DFT results

SbGa3Al2N6 (P3m1)
functional: r2SCAN
volume per atom: 11.9 A^3/atom

Mn6Pt5Cu (Pmmm), biaxial ε∥ = -2.4%, (010) plane
functional: PBE
volume per atom: 14.6 A^3/atom

Li8S3O (Pm-3m), +2.25% biaxial strain in the (001) plane
functional: PBE
volume per atom: 14.1 A^3/atom

Mo2SSe2Te (P3m1), at 2 GPa
functional: PET-OMAD-S+D3(BJ) (machine-learned potential)
volume per atom: 18.5 A^3/atom

Ge2As2Te5 (P3m1), P3m1 ordering, 14% unlike pairs
functional: rev-vdW-DF2
volume per atom: 27.7 A^3/atom

fluorite CdF2 (Fm-3m)
functional: PBE
volume per atom: 13.8 A^3/atom
expt.: volume = 13.03 Å³/atom (diffraction)

Zr2S3Te (Pmn21), -3% biaxial strain in the (010) plane
functional: rev-vdW-DF2
volume per atom: 23.6 A^3/atom

YSc2InN4 (Pmm2), biaxial ε∥ = -1%, (001) plane
functional: r2SCAN
volume per atom: 12.4 A^3/atom

InGaBi2 (R3m)
functional: MACE-MPA-0 (machine-learned potential)
volume per atom: 35.8 A^3/atom

Ag2O3 (Pn-3m)
functional: r2SCAN+D3(BJ)
volume per atom: 12.5 A^3/atom
expt.: Ag2O3 (Fdd2): volume = 12.36 Å³/atom (diffraction)

Sr2Zr2Ir4Ga (C2/m)
functional: optB88-vdW
volume per atom: 21.1 A^3/atom

MoAg (Cmmm)
functional: RPBE
volume per atom: 16.9 A^3/atom

Sn3Si7 (R3m), biaxial ε∥ = +0.75%, (0001) plane
functional: PBEsol
volume per atom: 24.3 A^3/atom

ZrTiSi4 (Amm2), -0.5% uniaxial deformation along [010]
functional: PET-OMAD-S (machine-learned potential)
volume per atom: 15.1 A^3/atom

RuMoN2 (P-6m2)
functional: PET-OMat-S (machine-learned potential)
volume per atom: 10.4 A^3/atom

InAlSb2 (Cm), +2% uniaxial strain along [001]
functional: MACE-MPA-0 (machine-learned potential)
volume per atom: 33.1 A^3/atom